lithium sodium bismuth chloride LiNa2BiCl6 (R3) by SevenNet-0+D3(BJ) (machine-learned potential) -> atomic volume 25 A^3/atom
rubidium potassium sulfide Rb3KS2 (P-4m2) by GGA-PBEsol -> directional harmonic mean hole mass ⟨1/m_h*⟩⁻¹ 2.481 mₑ, polycrystalline shear modulus in the Voigt-Reuss-Hill approximation 8.24 GPa, VRH Young's modulus 21.48 GPa, second-order elastic constant C11 28.75 GPa, second-order elastic constant C12 14.74 GPa, second-order elastic constant C13 11.11 GPa
potassium tantalate (KTaO3) (Cmmm) by GGA-PBEsol -> atomic volume 13 A^3/atom; vs observed: KTaO3 (Pm-3m): volume = 12.69 Å³/atom (298 K, diffraction)
Sn2SSe3 (C2) by optB88-vdW -> computed electronic band gap 1.3 eV
Ga3BN2P2 (P-4m2), keeping the Al3BN2P2 lattice by HISS -> computed direct gap E_g,dir 1.695 eV
In-Sn compound In2Sn (C2/m) by r²SCAN -> softest optical mode frequency at q = 0 (negative if unstable) 22.13 cm^-1
barium titanate (BaTiO3) (Amm2) by LDA+U -> average high-frequency dielectric constant 5.490, static refractive index n(0) averaged over directions 2.343; vs observed: refractive index = 2.395 (orthorhombic, at 589 nm, least principal value); BaTiO3 (P4mm): electronic permittivity = 5.8 (from n squared)
cerium palladium arsenide CePdAs (P63/mmc) by PET-OMat-S (machine-learned potential) -> softest optical mode frequency at q = 0 (negative if unstable) 31.86 cm^-1
Lu4S (R-3m) by r²SCAN -> formation energy per atom -0.8 eV atom⁻¹
InAl2AsPSb (C2) by GGA-PBEsol -> computed electronic band gap 0.5 eV
Cu-Al compound CuAl7 (P4/mmm) by r²SCAN -> mass density 3.439 g/cc, mean NN distance 2.747 Å, unit cell dimension a 3.941 Å, unit-cell parameter c 7.849 Å, average distance from the Cu site to its 12 nearest neighbors 2.751 Å
Cs3H2F (Immm) by PBEsol+D3(BJ) -> computed electronic band gap 2.6 eV
YHBrI (P63mc), at 2 GPa by HSE06+D3 (remark: without LO-TO splitting) -> highest optical phonon frequency at Γ 1081 cm^-1
indium gallium arsenide InGa4As5 (I-4m2) by GGA-PBEsol -> atomic volume 24 A^3/atom
TiCuZnAl (Pmmm), on the lattice of TiAuZnAl by BLYP -> density of states N(E) averaged over approximately E_F ± 0.2 eV 0.893 states/eV per atom, mean magnitude of the group velocity on the Fermi surface 3.091 10⁵ m/s
Ca-Y-Cd-Ag compound CaYCdAg (F-43m) by r²SCAN -> room-temperature resistivity 20 μΩ·cm